Task: estimate the HSE06 result for CuGeF4 (#15).
Answer: largest on-site spin moment 0.822 μ_B

Task: estimate the HSE06 result for Cu2ZnO4 (#227).
Answer: largest on-site spin moment 1.009 μ_B

Q: What does LDA give for AgHoO2 (#166) (at the lattice parameters of NaHoO2)?
A: The largest on-site spin moment is 3.807 μ_B.

Task: estimate the PBEsol result for LiAgVF6 (#149).
Answer: largest on-site spin moment 1.031 μ_B

Task: estimate the r2SCAN result for cubic Mn3B7O13Br boracite (120° magnetically ordered state).
Answer: largest on-site spin moment 4.173 μ_B and relative total energy (ferromagnetic start = 0) 0.237 meV per Mn atom

Q: What does revPBE0 give for GdLiS2 (R-3m)?
A: The largest on-site spin moment is 6.857 μ_B.

Task: estimate the rev-vdW-DF2 result for VTe2 (#186) (at 0.5 gigapascals) (remark: doubtful).
Answer: largest on-site spin moment 0.770 μ_B, magnetocrystalline anisotropy K per atom (K > 0 for an easy axis) -0.164 meV atom⁻¹ and magnetocrystalline anisotropy energy per unit volume (positive values favor an easy axis) -1.064 MJ/m³

Task: estimate the r2SCAN result for wolframite-type NiMoO4 (at 10 gigapascals).
Answer: largest on-site spin moment 1.604 μ_B
Measurements on NiMoO4 (C2/m) at ambient pressure find an ordered moment of 1.62 μB (for Ni, 1.5 K, neutron powder diffraction).

Task: estimate the rMS-RPBEl result for Cs2NiCl5 (#123).
Answer: largest on-site spin moment 0.709 μ_B

Task: estimate the r2SCAN result for CsNiRhCl6 (#162) (applied [11-20]–[1-100] shear of +1.5%).
Answer: largest on-site spin moment 1.432 μ_B

Q: What does r2SCAN give for zincblende MnTe?
A: The largest on-site spin moment is 4.517 μ_B and the element-resolved orbital moment for the most magnetic element is 0.012 μ_B.
When MnTe (NiAs type, P63/mmc) is measured, the ordered moment is 5 μB (for Mn).

Task: estimate the PBEsol result for LiMnAu2 (#225) (↑↑ spin arrangement).
Answer: largest on-site spin moment 3.874 μ_B, density of states within about 0.4 eV of the Fermi energy 0.429 states/eV per atom and DOS spin polarization near E_F -38.05 %

Q: What does HSE06 give for gamma-MnS (up-up-down-down magnetic structure)?
A: The largest on-site spin moment is 4.478 μ_B.
Experiment gives MnS (wurtzite, P63mc) an ordered moment of 5 μB (for Mn).

Q: What does r2SCAN give for Cr2Ti3O8 (#12) (remark: doubtful: the cells may be in different spin or electronic states, so their differences needn't come from the stated change)?
A: The largest on-site spin moment is 2.787 μ_B.

Task: estimate the r2SCAN result for CoIn2TiO6 (#146).
Answer: largest on-site spin moment 2.584 μ_B

Q: What does LDA+U give for MnSe (#164) (biaxial ε_∥ = +1%, (0001) plane)?
A: The largest on-site spin moment is 4.336 μ_B.